Computed values

## As₂Se₃ (Pnma)
r2SCAN+D4 results
formation energy: -0.1 eV per atom
measured: As2Se3 (P21/c): formation enthalpy -85.9 kJ/mol (at 298 K, by fluorine combustion calorimetry)

## PmTaBr8 (P2/c)
r2SCAN+rVV10 results
formation energy: -1.5 eV per atom

## Mg2CdBi2 (P21/m)
r2SCAN+rVV10 results
formation energy: -0.2 eV per atom

## Ni₃Co₃Mo (P2₁/m)
r²SCAN results
formation energy: 0.0 eV per atom

## GaScO₂ (R3̄m)
r²SCAN results
formation energy: -2.6 eV per atom

## Mo₂Mg₃O₆ (C2/m)
r2SCAN+U results
formation energy: -2.5 eV per atom

## Ta2WO5I6 (C2), no spin
r2SCAN+D4 results
formation energy: -1.6 eV per atom

## Ga2SiS5 (C2221)
r²SCAN results
formation energy: -0.8 eV per atom

## AlYCO (P6₃mc)
r²SCAN results
formation energy: -1.8 eV per atom

## Al₂FeTa (P3m1)
r²SCAN results
formation energy: -0.2 eV per atom

## Bi₂Au₄S (Cmmm)
r2SCAN+rVV10 results
formation energy: -0.1 eV per atom

## PtLa₂Ge₂ (Cmcm)
r²SCAN results
formation energy: -1.1 eV per atom

## LaGa2P3 (Amm2), no spin
r2SCAN+rVV10 results
formation energy: -0.8 eV per atom

## TiTeF₈ (Pnma)
r2SCAN+rVV10 results
formation energy: -3.0 eV per atom

## Al₂NbC₃ (P6₃/mmc)
r2SCAN+rVV10 results
formation energy: -0.3 eV per atom

## monoclinic TlGaSe2 (C2/c)
r2SCAN+rVV10 results
formation energy: -0.7 eV per atom

## Y₂La₄Ca₆O₁₅ (C2/m)
r²SCAN results
formation energy: -3.4 eV per atom

## BeCd₂Te₃ (P3₁)
r2SCAN+rVV10 results
formation energy: -0.5 eV per atom

## Be₃₂Co₃Fe₁₂Nb (I4̄m2)
r²SCAN results
formation energy: -0.2 eV per atom

## TiCrO₄ (I4̄)
r2SCAN+U results
formation energy: -2.6 eV per atom

## InMnCeCl₆ (P4₂nm)
r2SCAN+U results
formation energy: -1.9 eV per atom

## Al₂IrCa (Cmcm)
r²SCAN results
formation energy: -0.8 eV per atom

## Ti₆ThN₂ (C2/m)
r²SCAN results
formation energy: -0.8 eV per atom

## Fe₂NiSiO₆ (P2₁/c)
r2SCAN+U results
formation energy: -2.0 eV per atom

## NiMnY (Imma)
r²SCAN results
formation energy: -0.2 eV per atom

## Tl₂SiF₆ (Fm3̄m)
r2SCAN+rVV10 results
formation energy: -2.9 eV per atom

## PdAg₃YO₄ (Pnma)
r2SCAN+rVV10 results
formation energy: -1.3 eV per atom

## NiHgSe₂ (P3̄m1)
r2SCAN+rVV10 results
formation energy: -0.2 eV per atom

## CaTaWC (Cmcm)
r²SCAN results
formation energy: -0.3 eV per atom

## Bi₂GaAgNa₂ (P3m1)
r2SCAN+rVV10 results
formation energy: -0.2 eV per atom

## Bi₇Rh₇V₆ (R3)
LDA results
formation energy: 0.0 eV per atom

## WSnRaO₆ (P312)
r²SCAN results
formation energy: -2.4 eV per atom